First-principles data

| Formula | Space group | Case | Method | Remark | Result | lab value |
|---|---|---|---|---|---|---|
| CSi63 | P-43m | NM calculation | r²SCAN | - | density 2.34 g/cm³; cohesive energy 4.69 eV/atom | - |
| Ag2HgSe4Si | I-42m | - | DD-RSH-CAM with spin-orbit coupling | - | calculated band gap 1.18 eV | - |
| LaPt2Ge2 | P4/nmm | (113) surface | r²SCAN+rVV10 | - | surface energy 1.41 J/m2 | - |
| YZrGa | I4/mmm | - | r²SCAN | the magnetic order is undecided | largest atomic moment 0.14 μB; size of the spin polarisation at Fermi level 7 %; lead of parallel spins over the best other order 2 meV per magnetic atom | - |
| α-PbO2-type GeO2 | Pbcn | - | r²SCAN+rVV10 | - | bulk modulus 269 GPa | bulk modulus = 256 GPa (powder, diamond-anvil X-ray diffraction) |
| Sr3Sc2O6 | I4/mmm | - | r²SCAN | - | shear modulus 55 GPa; Young's modulus 141 GPa | - |
| orthoferrite FeO3Tb | - | - | r²SCAN+U+rVV10 | - | hole mass in the lightest direction 2.16 mₑ; hole mass in the heaviest direction 2.85 mₑ; distance from the holes' edge to the other spin's 0.00 eV; holes' distance to the next band at their edge 0.06 eV | - |
| monoclinic Ga2Se3 | - | - | DD-RSH-CAM with spin-orbit coupling | - | calculated band gap 2.46 eV | band gap = 2.04 eV (β, 77 K, indirect, electroabsorption) |
| AgCu7In8Te16 | I-4 | - | r²SCANh | - | net moment 0.00 μB/atom | - |
| InPt2Tb | P63/mmc | - | r²SCAN | 4f moments left out | net moment 0.00 μB/atom | - |
| AgPb4O4Cl | P4/n | - | r²SCAN+rVV10 | - | net moment 0.00 μB/atom | - |
| pyrochlore Nd2O7Zr2 | - | - | r²SCAN | 4f levels left out | calculated band gap 4.10 eV | - |